Simulation summary

copper manganese oxide CuMnO$_{2}$ (P$\bar{1}$, no. 2), biaxially strained by +1% in the (001) plane
functional: DFT-LDA
largest spin moment on one atom: 3.780 μB
expt.: unstrained CuMnO2 (triclinic, magnetically ordered, P-1): ordered moment = 3.05 μB (powder, for Mn, earlier neutron diffraction)

RbCrTeO$_{6}$ (P312, no. 149), at a pressure of 10 GPa
functional: DFT-LDA
largest spin moment on one atom: 0.903 μB

scandium cobalt fluoride ScCoF$_{6}$ (R$\bar{3}$, no. 148)
functional: HSE06 hybrid DFT
largest spin moment on one atom: 3.346 μB

rutile NiF2 (P42/mnm)
functional: BLYP
largest spin moment on one atom: 1.609 μB
expt.: ordered moment = 2 μB (tetragonal, for Ni, 23 K)

magnesium ruthenium iron oxide Mg$_{2}$RuFeO$_{6}$ (R3, no. 146), R3 atomic arrangement with 54% mixed pairs
functional: MGGAC
remark: doubtful
largest spin moment on one atom: 4.201 μB

TlCdCrBr6 (P312), on the lattice of TlCdCrCl6
functional: vdW-DF2
largest spin moment on one atom: 2.808 μB

potassium gadolinium oxide KGdO$_{2}$ (R$\bar{3}$m, no. 166)
functional: MS-PBEl
largest spin moment on one atom: 6.816 μB

cubic perovskite thallium manganese trichloride (Pm$\bar{3}$m, no. 221)
functional: SCAN
largest spin moment on one atom: 4.454 μB
expt.: TlMnCl3 (phase not stated): ordered moment = 4.7 μB (for Mn, 4.2 K, neutron diffraction)

GdOH (R$\bar{3}$m, no. 166), biaxially strained by +1.5% in the (0001) plane
functional: mTASK
largest spin moment on one atom: 6.777 μB

copper(II) tantalate (CuTa$_{2}$O$_{6}$) (P4$_{2}$/mnm, no. 136)
functional: r2SCAN meta-GGA
largest spin moment on one atom: 0.693 μB

AgMnZnAsTe$_{4}$ (I$\bar{4}$, no. 82)
functional: HSE06 hybrid DFT
largest spin moment on one atom: 4.461 μB

Co-Pt-Ni compound Co$_{2}$PtNi (Amm2, no. 38), biaxially strained by -3% in the (100) plane
functional: r2SCAN meta-GGA
largest spin moment on one atom: 2.018 μB

molysite (iron(III) chloride) (R$\bar{3}$, no. 148)
functional: r2SCAN+SOC
remark: not the ground state
largest spin moment on one atom: 3.991 μB
largest orbital moment on one atom, in size: 0.026 μB
expt.: ordered moment = 4.3 μB (for Fe, 4.2 K, neutron diffraction)

H$_{4}$NiO$_{2}$F$_{2}$ (C2/m, no. 12)
functional: HSE06 hybrid DFT
largest spin moment on one atom: 1.718 μB
median energy of the optical transitions: 16.83 eV

FeBr3 (R-3), at 2 GPa
functional: LDA+U
largest spin moment on one atom: 3.858 μB
expt.: FeBr3 (R-3) at ambient pressure: ordered moment = 4.9 μB (single crystal, for Fe, 4.8 K, single-crystal neutron diffraction)

europium hydride chloride (EuHCl) (P4/nmm, no. 129), +1% uniaxial deformation along [110]
functional: WC
largest spin moment on one atom: 6.828 μB